First-principles data

| formula | space group | case | method | remark | result | lab value |
|---|---|---|---|---|---|---|
| antiperovskite Mn3AgN | #221 | - | r2SCAN | - | E_form -0.3 eV per atom | - |
| silver metaniobate (AgNbO3) | #161 | - | r2SCAN | without LO-TO splitting | highest-frequency Γ mode without LO–TO splitting 890 cm^-1 | - |
| NbSbSeS | #156 | - | LDA | - | crystal density 6.41 g cm⁻³; N(EF) 0.27 per eV per atom | - |
| YPdPt2 | #123 | - | phonons alone in r²SCAN, at 300 K | - | electron λ_mfp (300 K, r2SCAN) 13.0 nm | - |
| germanium(II) selenide (GeSe) | #62 | - | r²SCAN+D4 | - | computed E_gap 1.0 eV | GeSe (orthorhombic, Pnma): band gap 1.16 eV |
| B1 lithium fluoride | - | - | r2SCAN | - | computed E_gap 10.3 eV | band gap 13.7 eV (single crystal, optical absorption) |
| Tl2BrF | #140 | - | rev-vdW-DF2 | - | E_form -1.3 eV per atom | - |
| BaMg2Pt2 | #139 | - | PBE | - | volume 23 Å³/atom | - |
| NaRhO2 | #166 | temperature: 300 | Boltzmann equation in PET-MAD, on a structure that the potential relaxed and DFT didn't | - | directionally averaged lattice contribution to the thermal conductivity at room temperature (MLFF + BTE) 37.27 W m-1 K-1; phonon thermal conductivity in the direction of highest conductivity at room temperature from Boltzmann transport calculations with an ML potential 50.77 W m-1 K-1; lowest principal lattice thermal conductivity (LTC) at room temperature from a phonon BTE calculation with a machine learning potential (MLP) 10.27 W m-1 K-1; max-to-min anisotropy ratio of the phonon thermal conductivity at room temperature from BTE calculations with a machine-learned force field 4.95; κL,avg (300 K, isotopically pure, BTE, MLIP) 37.29 W m-1 K-1; average phonon linewidth-to-frequency ratio at room temperature from the Boltzmann transport equation with a machine-learned interatomic potential 1.2 % | - |
| WO3N2H4 | P3221 | - | the Bethe-Salpeter equation (on r²SCAN's bands) | - | total oscillator strength of the lowest bright exciton 0.10 per nm³; energy of the lowest singlet exciton relative to the lowest triplet 255.5 meV; first bright exciton's oscillator strength in its most strongly absorbed polarisation 0.2 per nm³; Eb^BSE (lowest singlet exciton) 1.299 eV; energy of the first bright exciton relative to the lowest singlet exciton 340 meV; energy of the first non-dark singlet exciton relative to the lowest singlet 0.000 meV | - |
| MgTaO(PO4)F2 | Cmce | - | r2SCAN | - | ε_inf 2.97; lowest zone-center optical phonon frequency 34 cm^-1; max. Gamma-point phonon frequency (incl. LO/TO splitting) 1170 cm^-1; lowest IR-active phonon frequency 46 cm^-1; birefringence in the static limit 3.95 | - |
| AgInGeSe4 | #82 | - | r2SCAN | - | crystal density 5.43 g cm⁻³; formation energy ΔEcp relative to the most competing phases -10 meV atom⁻¹; atomization energy per atom 3.20 eV per atom | - |
| beta-dilithium sulfate | - | - | r²SCAN+rVV10 | - | lowest zone-center optical phonon frequency 74 cm^-1; max. Gamma-point phonon frequency (incl. LO/TO splitting) 1232 cm^-1 | - |
| sodium iodate (NaIO3) | #161 | - | r2SCAN | - | hydrostatic piezoelectric coefficient dh 16.8 pC/N; minimum principal converse piezoelectric coefficient d with the field along the polar axis -3.8 pC/N; largest shear component of the piezoelectric tensor dij 24.3 pC/N; maximum thickness-shear electromechanical coupling coefficient k² 13.1 % | - |
| ThCo2Be2 | #139 | - | PBEsol | - | computed E_gap 0.0 eV | - |
| dilithium cyanamide (Li2CN2) | #139 | - | r2SCAN | - | computed direct band gap 4.06 eV | - |
| Rb2ZrPdAs2 | #137 | - | r²SCAN+rVV10 | - | E_form -0.8 eV per atom | - |
| K3Ag2Cl5 | Imm2 | - | r²SCAN, of the electrons alone, at long wavelengths | - | n_max − n_min 0.058; RI 1.701 | - |
| germanium monophosphide (GeP) | #123 | - | r2SCAN | - | volume 18 Å³/atom | GeP (C2/m): volume 20.75 Å³/atom (90 K, diffraction) |
| Ni2SiS3 | Imm2 | - | PBEsol | - | E_form -0.4 eV per atom | - |
| TlGeSbO6 | P312 | - | r2SCAN | - | magnetization M 0.0 Bohr magnetons per atom | - |
| HfBe4Zn | #187 | - | PBE | - | transport spin polarisation Pt (negative for minority spin) 0.0 % | - |
| Y3H4Cl2 | #164 | - | r²SCAN+rVV10 | - | volume 16 Å³/atom | - |
| chalcopyrite lithium gallium diselenide | - | - | HSE06 | - | computed direct band gap 3.18 eV | band gap 3.4 eV (powder, optical band gap) |
| Ga2B4P5O20(PO4) | #81 | - | r2SCAN | - | E_form -2.4 eV per atom | - |
| Pb(IO3)F | #29 | - | r²SCAN, static, by perturbation theory | - | powder-averaged static SHG coefficient 9.02 pm/V; largest zero-frequency second-harmonic coefficient d for co-polarized fields 14.39 pm/V | - |
| PdPtCl6 | #2 | - | r²SCAN+rVV10 | - | E_form -0.6 eV per atom | - |
| K2Ga3Se4 | #187 | - | r2SCAN | - | ε_inf 5.45 | - |
| RbBa4Sb3O | #140 | - | r²SCAN+rVV10 | - | E_form -1.6 eV per atom | - |
| Pt2CuIn | #123 | - | r2SCAN | - | E_form -0.4 eV per atom | - |
| SrZrN2 | #194 | - | r²SCAN+rVV10 | - | low-frequency dielectric constant 78 | - |
| cobaltite (cobalt arsenide sulfide) | - | temperature: 300 | Boltzmann equation in r²SCAN | - | average κL (r2SCAN, 300 K) 29.5 W m-1 K-1 | - |